scandium tantalate (P21), [100]–[010] shear strain: +1.5% by r2SCAN meta-GGA (remark: doubtful: the cell may not be fully relaxed) → effective mass of electrons 2.23 m_e
Ni3Pd2Al (C2/m) by TASK → calculated bandgap energy 0.00 eV
C7H10O5 (P21), at 3 GPa by HSE06+D3(BJ) → lowest optical-branch frequency at the BZ center (negative for an imaginary mode) 62.85 1/cm
sudovikovite (platinum diselenide) by HSE06+D3(BJ) → density of electronic states g(E) within roughly 0.2 eV on either side of the Fermi level 0.069 states/eV per atom
Co2WSi3 (P-4m2) by SCAN+rVV10 → calculated smallest direct gap 0.658 eV
ZrPd2Cu (I4/mmm) by r2SCAN meta-GGA → heat of formation -0.63 eV atom⁻¹
Ca2Hg3Cu2 (C2/m) by r2SCAN meta-GGA → density of electronic states g(E) within roughly 0.2 eV on either side of the Fermi level 0.433 states/eV per atom
chalcopyrite zinc silicon phosphide, (001)-plane biaxial strain: +1.6% by r2SCAN50 → calculated bandgap energy 3.91 eV; vs expt.: unstrained ZnSiP2 (I-42d): band gap 2.07 eV (experimental pseudodirect gap quoted from Landolt-Börnstein)
NiAg8In5 (Amm2), (001)-plane biaxial strain: -0.5% by PET-OMAD-S (machine-learned potential) → average volume per atom 17.9 Å^3/atom
CsRbNiBr5 (Imm2) by r2SCAN meta-GGA → net magnetization 0.12 μ_B/atom
C5H5FIN (P21/m), pressurized to 4.5 GPa by rVV10 (remark: doubtful) → hole effective mass mh* harmonically averaged over directions 1.388 m_e
NaLuTe2 (R-3m) by DFT (PBEsol) → heat of formation -1.24 eV atom⁻¹